With PBE, we obtain for Al4PAs2Sb (R3m) a m_e* of 0.34 m0.
Measurements on unstrained SrTiO3 (Pm-3m) find a volume of 11.91 Å³/atom (diffraction). Calculations on cubic strontium titanate (ε_[111] = +0.5%, uniaxial) with SevenNet-l3i5 (machine-learned potential) yield a mean atomic volume of 12.3 A^3/atom.
Calculations on MgCd2ZnS4 (P3m1) (P3m1 configuration, 20% heteroatomic pairs) with PBEsol yield an enthalpy of formation of -0.86 eV per atom.
Calculations on MgZn4S3Se2 (R3m) (-1.6% (0001) biaxial strain) with PBEsol yield a cell parameter a of 3.841 Å, a c-axis length of 48.60 Å, a mass density of 4.331 g/cc, an average nearest-neighbor distance of 2.344 Å, a minimum distance from Zn to its nearest neighbors of 2.313 Å and a distance from zinc to the furthest atom in its first coordination sphere of 2.436 Å.
Calculations on a freestanding sheet of gallium(II) sulfide (GaS) with HSE06@PBE yield a theoretical lowest direct bandgap of 3.237 eV.
With HSEsol, we obtain for Ga3As2Sb (I-4m2) a theoretical band gap of 0.50 eV.
With r2SCAN, we obtain for wurtzite SiGe a mean atomic volume of 21.5 A^3/atom.
With PBE, we obtain for ZrMoN2 (P4/mmm) a mass density of 8.011 g/cc, an average nearest-neighbor distance of 2.229 Å, a cell parameter a of 3.153 Å, a c-axis length of 4.487 Å and a Zr-site bond length averaged over the 6 nearest neighbours of 2.234 Å.